Computed values

tetragonal Cu2SiO4 in I-42d, #122, (001) in-plane biaxial strain of +1.6% / hybrid DFT (HSE06) (remark: doubtful) / theoretical band gap: 2.60 eV
tetragonal RbK4CuO2Se in P4/mmm, #123 / DD-r2SCANH / theoretical direct gap Eg,dir: 4.139 eV
TiV5 in P-3m1 / hybrid DFT (HSE06) / density of electronic states g(E) within roughly 0.2 eV on either side of the Fermi level: 1.175 states/eV per atom
Hf2TiRh3Ni2B in Amm2 / hybrid DFT (HSE06) / density of electronic states g(E) within roughly 0.4 eV on either side of the Fermi level: 0.253 states/eV per atom / E_mix (ref. Hf3Rh3Ni2B and Ti3Rh3Ni2B, both P-62m): 15.17 meV per atom
AgZrZnSn in Pmmm, on the lattice of MgZrZnSn / DFT (PBEsol) / electron-phonon coupling strength λ: 0.290 / electron mean free path (EMFP) at 300 K: 10.18 nm
Fr2NbSeCl5 in I4mm, -3% uniaxial strain along [001] / r2SCANh / theoretical band gap: 2.56 eV
triclinic RuSn4P4 in P1, #1 / hybrid DFT (HSE06) / theoretical direct gap Eg,dir: 1.484 eV
hexagonal AgCu in P63/mmc, #194 / DFT (PBEsol) / density of electronic states g(E) within roughly 0.2 eV on either side of the Fermi level: 0.271 states/eV per atom / mean Fermi speed: 8.020 10⁵ m/s
rhombohedral MgGa2As2O7 in R32, #155 / DFT (PBEsol) / hole conductivity effective mass (directional harmonic mean): 2.355 mₑ / VRH shear modulus G: 12.67 GPa / Hill-averaged Young's modulus: 35.73 GPa / elastic stiffness constant C11: 146.6 GPa / elastic stiffness constant C12: 92.13 GPa
orthorhombic Ba3SrBi2O in Immm, #71 / DFT (PBEsol) / transverse sound velocity vt of the polycrystalline aggregate: 1.861 km s⁻¹ / elastic Debye temperature θD: 188.9 K
trigonal K3ScNb2O8 in P-3m1, #164 / MACE-MPA-0 (machine-learned potential) / cell volume per atom: 17.3 Å³ per atom
trigonal WReS3Te in P3m1, #156 / rVV10 / incompressibility: 53 GPa
rhombohedral GeSb2Se2Te2 in R-3m, #166 / DFT (r2SCAN) / lattice constant a: 4.155 angstrom / unit-cell parameter c: 38.39 angstrom / density ρ: 6.332 g cm⁻³ / mean nearest-neighbour distance: 2.906 angstrom / d_min(Se–first shell): 2.815 angstrom / maximum distance from Se to its first-shell neighbors: 3.137 angstrom
monoclinic B4N2AsP in Pm, #6, P = 3 GPa / GFN1-xTB (tight binding) (remark: without LO-TO splitting) / highest-frequency Γ mode without LO–TO splitting: 985 cm^-1
tetragonal FePdCu2 in P4mm, #99, [100] axis strained uniaxially by -1% / DFT (PBEsol) / net magnetization: 0.73 μB per atom
In2AlGaSe4 in P1 / DFT (r2SCAN) / formation energy per atom: -0.66 eV per atom
Hf2AlSi2 in Immm / MACE-MPA-0 (machine-learned potential) (remark: without LO-TO splitting) / highest-frequency Γ mode without LO–TO splitting: 387 cm^-1
tetragonal HfTiNbSn in P4mm, #99 / DFT (PBEsol) / formation energy per atom: -0.30 eV per atom
orthorhombic TaRh2Zn in Pmmm, #47 / hybrid DFT (HSE06) / theoretical band gap: 0.00 eV
hexagonal rubidium cadmium trichloride in P63/mmc, #194 / PET-OMat-S (machine-learned potential) / lowest ω_opt(Γ) (< 0 if imaginary): -28.42 cm^-1
TiMnAu4 in C2/m / DFT (PBEsol) / longitudinal wave velocity of the polycrystalline aggregate: 3.800 km s⁻¹ / transverse sound velocity vt of the polycrystalline aggregate: 1.706 km s⁻¹ / elastic Debye temperature θD: 225.9 K
HfTiGe2Si2 in C2 / DFT (PBEsol) (remark: without LO-TO splitting) / highest-frequency Γ mode without LO–TO splitting: 368 cm^-1
rhombohedral Cd2HgZnS4 in R3m, #160 / evGW0@r2SCAN / theoretical direct gap Eg,dir: 1.562 eV
MgAg2SnS4 in P-42m, -3% biaxial strain in the (001) plane, other dimensions held / hybrid DFT (HSE06) / theoretical band gap: 1.74 eV
tetragonal ZnSc2Hf in P4/mmm, #123 / hybrid DFT (HSE06) / lowest ω_opt(Γ) (< 0 if imaginary): 107.0 cm^-1
HgZn5S4Se2 in P3m1 / mTASK / theoretical band gap: 2.21 eV
alpha-elemental tin in Fd-3m, #227, (110) in-plane biaxial strain of +1% / DFT (LDA) (remark: without LO-TO splitting) / highest-frequency Γ mode without LO–TO splitting: 191 cm^-1 [measured: Sn (alpha (diamond cubic), Fd-3m): highest zone-centre phonon = 196.7 cm⁻¹ (film, 300 K, Raman mapping)]
Sn2Sb2Te5 in P-3m1 / DFT (LDA) / incompressibility: 43 GPa
monoclinic KNa2TlBr2Cl2 in P2/m, #10 / PET-OMat-S+D3(BJ) (machine-learned potential) / cell volume per atom: 28.6 Å³ per atom
rhombohedral GeSc2STe3 in R3m, #160, (0001) in-plane biaxial strain of +1% / r2SCAN+rVV10 / cell volume per atom: 26.5 Å³ per atom
trigonal CaBi2O6 in P-31m, #162 / DFT (PBEsol) / cell volume per atom: 14.7 Å³ per atom
tetragonal TiHf2CN2 in I4mm, #107, in the TiNb2CN2 lattice / HSE03 / theoretical band gap: 0.00 eV